First-principles data

Ti4WRu3 (P4/mmm), on the lattice of Ti4WCo3; SevenNet-l3i5 (machine-learned potential); lowest optical phonon frequency at Γ (imaginary shown as negative) 58.81 cm-1
Ti3ZnO (P63/mmc); LDA; average volume per atom 12.9 Å3/atom
gallium aluminum nitride Ga4AlN5 (Imm2); HSE06; calculated minimum direct energy gap 3.404 eV; vs lab value: Al0.2Ga0.8N (alloy, wurtzite, P63mc): band gap 3.88 eV (film, 295 K, optical transmission)
lanthanum palladium manganese germanide LaPdMnGe2 (I-4m2), +2% biaxial strain in the (110) plane; SevenNet-0 (machine-learned potential); lowest optical phonon frequency at Γ (imaginary shown as negative) 59.02 cm-1
lithium gallium scandium oxide Li2GaScO4 (I-4); HSE06; calculated band gap E_g 5.95 eV
CrB (Cmcm), +2.25% shear strain between [001] and [010]; LDA; N(E) within ~0.2 eV of E_F 0.645 states/eV per atom; ⟨v_F⟩ 3.500 10⁵ m/s; strain energy per atom 3.094 meV atom⁻¹; τ_shear 5.543 GPa
Sc2HfAg (P4/mmm); HSE06; θ_D from elastic constants 277.6 K
CdBe4S2Se3 (Imm2), -3% uniaxial strain along [010]; r2SCAN; maximum first-shell Cd–neighbour separation r_max 2.598 Å; ⟨ε_⊥⟩ 0.645 %
LuScCCl2 (P2/m); HSE06+D3(BJ); calculated band gap E_g 1.49 eV
CdZn3O4 (P-43m), on the lattice of MgZn3O4; HLE17; calculated minimum direct energy gap 1.907 eV; vs lab value: CdZn3O4 (alloy, P63mc): band gap 2.46 eV (film, near-band-edge luminescence)
magnesium zinc oxide Mg2ZnO3 (Cc), +2.4% biaxial strain in the (001) plane; HLE17; calculated band gap E_g 3.60 eV
Ni2AlGa intermetallic (P4/mmm); HSE06; lowest optical phonon frequency at Γ (imaginary shown as negative) 110.4 cm-1
CaAgCuSi2 (I-4m2), at 1.5 GPa; HSE06 (remark: without LO-TO splitting); maximum zone-center phonon frequency (no LO-TO splitting) 453 cm-1
NbRuBi (F-43m); LDA; ν (Hill average) 0.361; polycrystalline P-wave velocity 4.689 km s⁻¹; S-wave velocity of the polycrystalline material 2.184 km s⁻¹; θ_D from elastic constants 271.2 K
Cd2Hg3S2Te3 (R3m); PBE0; calculated minimum direct energy gap 0.391 eV
cesium rubidium oxide CsRbO (F-43m); LDA; average volume per atom 25.3 Å3/atom
In2NP (P3m1), +1.5% biaxial strain in the (0001) plane; HSEsol; strain energy per atom 4.760 meV atom⁻¹; average in-plane stress (tensile positive) 2.487 GPa
Ba3Lu4O9 (R3); HSE06; calculated band gap E_g 5.00 eV; vs lab value: band gap 5.64 eV (powder, diffuse reflectance)
tellurium (Pm-3m), at 4.5 GPa; r2SCAN; N(E) within ~0.2 eV of E_F 0.507 states/eV per atom; ⟨v_F⟩ 16.78 10⁵ m/s; Drude plasma energy ħω_p averaged over directions 11.24 eV; directionally averaged resistivity–mean free path product 6.575 10⁻¹⁶ Ω m²
cesium barium chloride Cs2BaCl4 (I4/mmm); r2SCAN+D4; average volume per atom 44.0 Å3/atom
LaYMn2Co2P4 (C222); r2SCAN; N(E) within ~0.2 eV of E_F 0.512 states/eV per atom
Cd3Zn2Se2Te3 (Imm2), -1% biaxial strain in the (010) plane; HSE06 (remark: without LO-TO splitting); maximum zone-center phonon frequency (no LO-TO splitting) 199 cm-1
W5Mo4 intermetallic (I4/mmm), at 10 GPa; EAM (force field) (remark: without LO-TO splitting); maximum zone-center phonon frequency (no LO-TO splitting) 266 cm-1
CdGaAlSe3Te (P1); PBEsol (remark: without LO-TO splitting); maximum zone-center phonon frequency (no LO-TO splitting) 356 cm-1
calcium zinc platinum nitride Ca2ZnPtN (P4/mmm); PBEsol; formation energy from the elements -0.62 eV/atom
Li2SnGeSe2S2 (Fmm2); r2SCAN; lowest optical phonon frequency at Γ (imaginary shown as negative) 51.32 cm-1
TiPtZnIn (F-43m); MACE-MPA-0 (machine-learned potential) (remark: without LO-TO splitting); maximum zone-center phonon frequency (no LO-TO splitting) 178 cm-1
tin lead silicide Sn2PbSi (P-6m2), -3% uniaxial strain along [0001]; r2SCAN; average volume per atom 31.9 Å3/atom
potassium sodium bromide K2NaBr3 (Immm); HSE06; maximum zone-centre phonon frequency ω_max of the modelled cell 135.3 cm-1
lutetium hafnium nitride Lu2HfN3 (P-3m1); r2SCAN+SOC; average volume per atom 12.5 Å3/atom
In2AlAs2N (Imm2); PET-OMat-S (machine-learned potential); B_0 73 GPa
NaAgIn2S2Te2 (C2); r2SCAN; calculated minimum direct energy gap 1.329 eV